DFT results

Within evGW0@r2SCAN, TlSb2O4Br (P4/mmm, #123) is found to have a computed band gap of 1.83 eV. TiPtCuIn (F-43m, #216) was studied in AM05, where its computed band gap equals 0.00 eV. Within DD-RSH-CAM, Ge2N2O (Cmc2_1, #36) (ε_biax = +1.6% in the (001) plane) is found to have a computed band gap of 5.57 eV. Within HSE03+SOC, Lu2C (P-3m1, #164) is found to have a computed band gap of 0.00 eV. Within evGW0@r2SCAN, B5P2AsBi2 (C2, #5) (P = 20 GPa) is found to have a computed band gap of 1.53 eV. Zr2NbTiSi4 (Pm, #6) was studied in DFT-PBEsol, where its computed band gap equals 0.00 eV. Sr5MgS6 (C2/m, #12) (uniaxial strain ε = -1.2% along [010]) was studied in OFR2, where its computed band gap equals 2.63 eV. AgBS2 (I-42d, #122) (ε_biax = -1% in the (001) plane) was studied in MGGAC, where its computed band gap equals 2.60 eV. NaLiCdSnTe4 (I-4, #82) was studied in vdW-DF-cx, where its computed band gap equals 1.25 eV. Within hybrid DFT (HSE06), Sc2InN3 (Immm) is found to have a computed band gap of 2.26 eV. AgCo2BO4 (I-42m, #121) was studied in hybrid DFT (HSE06) (remark: not the ground state), where its computed band gap equals 2.18 eV. Al3PSb2 (Imm2, #44) (ε_biax = +3% in the (001) plane) was studied in DD-r2SCANH, where its computed band gap equals 1.52 eV. ordered CdS0.8Se0.2 (R3m, #160) was studied in B3LYP, where its computed band gap equals 1.81 eV. half-Heusler TaIrSn was studied in DFT (LDA), where its computed band gap equals 0.91 eV. In the lab, it shows an optical gap of 2.4 eV (diffuse reflectance). RbLi2InBr5Cl (P1, #1) (P = 1 GPa) was studied in DFT (LDA), where its computed band gap equals 2.81 eV. Within hybrid DFT (HSE06), Cs4Au2PSb (Amm2) is found to have a computed band gap of 1.58 eV.